Calculated properties

| compound | space group | case | method | remark | result | experiment |
|---|---|---|---|---|---|---|
| Ge₃Si | P-4m2 | uniaxial strain ε = +0.75% along [100] | DFT (PBE) | - | energy relative to the unstrained cell 0.503 meV/atom; uniaxial stress, positive in tension 0.936 GPa | - |
| Co2SiGe | Pmc21 | -1.6% uniaxial strain along [100] | LAK | - | density of states within about 0.2 eV of the Fermi level 0.573 states/eV per atom | - |
| NbOBrI | - | nanosheet, in-plane εxx = εyy = -0.75% | LAK | - | ionization potential 5.9 eV | - |
| AlBN₂ | P-6m2 | - | MACE-MPA-0+D3(BJ) (machine-learned potential) | without LO-TO splitting | highest zone-center phonon frequency 1249 cm⁻¹ | - |
| hafnium(IV) silicate (HfSiO₄) | Cmmm | - | r2SCAN+rVV10 | - | calculated band gap 2.5 eV | HfSiO4 (amorphous): band gap = 6.0 eV |
| AgNi | P-6m2 | - | PET-OMat-S (machine-learned potential) | - | formation energy 0.3 eV per atom | - |
| CoNiAl2 | P4/mmm | - | AM05 | - | density of states within about 0.2 eV of the Fermi level 0.572 states/eV per atom; mean Fermi velocity 3.822 10⁵ m/s | - |
| In3GaP4 | P-43m | -2.4% uniaxial strain along [110] | PET-OMat-S (machine-learned potential) | - | lowest optical phonon at the zone centre (negative if imaginary) 63.78 cm⁻¹ | - |
| InGaSe2 | R3m | - | PET-OMAD-S+D3(BJ) (machine-learned potential) | - | formation energy -0.4 eV per atom | - |
| L12 Pd₃Y | Pm-3m | - | AM05 | - | density of states within about 0.2 eV of the Fermi level 0.586 states/eV per atom; mean Fermi velocity 4.050 10⁵ m/s | - |
| Al₂BiLaO₆ | I-42m | +3.6% (001) biaxial strain | DFT (PBE) | - | volume 12 Å³ per atom | - |
| aluminum orthotantalate (AlTaO₄) | P-4m2 | - | DFT (r2SCAN) | - | calculated band gap 3.4 eV | - |
| SrTl | Pm-3m | -1.2% biaxial strain in the (001) plane | DFT (PBEsol) | - | calculated band gap 0.0 eV | - |
| GaInN2 | P4/nmm | - | PET-OMAD-S (machine-learned potential) | - | volume 11 Å³ per atom | - |
| monoclinic HfO2 | P21/c | -3% biaxial strain in the (100) plane | DFT (PBE) | - | volume 11 Å³ per atom | unstrained HfO2 (P21/c): volume = 11.53 Å³/atom (diffraction) |
| KLiH2O2 | Pm | - | r2SCAN+rVV10 | - | calculated smallest direct gap 3.419 eV | - |
| B2 GaCo | Pm-3m | - | PET-OMat-S (machine-learned potential) | - | volume 12 Å³ per atom | volume = 11.98 Å³/atom (diffraction) |
| InCu₂Au₂Sb | I4mm | - | MACE-MPA-0 (machine-learned potential) | - | lowest optical phonon at the zone centre (negative if imaginary) 33.93 cm⁻¹ | - |
| Mg₃SeTe₂ | P3m1 | - | PET-OMAD-S+D3(BJ) (machine-learned potential) | - | volume 30 Å³ per atom | - |
| BiSb3Se3Te3 | R3m | at 6 GPa | rev-vdW-DF2 | - | volume 27 Å³ per atom | - |
| Ti4HgPbC2 | P-6m2 | -0.5% biaxial strain in the (11-20) plane | DFT (PBEsol) | - | lattice constant a 3.126 Å; lattice constant c 13.81 Å; density 8.822 g/cm³; mean distance to the nearest neighbour 2.325 Å; shortest distance from Pb to its first shell of neighbours 2.989 Å; longest distance from Pb to its first shell of neighbours 3.144 Å | - |
| Ge₂AsScO₅ | P3m1 | using the Ge₂SbScO₅ cell parameters | rev-vdW-DF2 | - | density of states within about 0.2 eV of the Fermi level 0.288 states/eV per atom | - |
| Ru₃LaSi₂ | P6/mmm | +4.5% (0001) biaxial strain, out-of-plane dimension fixed | DFT (PBEsol) | - | calculated band gap 0.0 eV | unstrained Ru3LaSi2 (phase not stated): band gap = 0 eV (a metal, no gap) |
| D023 hafnium trialuminide | - | - | DFT (PBE) | - | volume 17 Å³ per atom | - |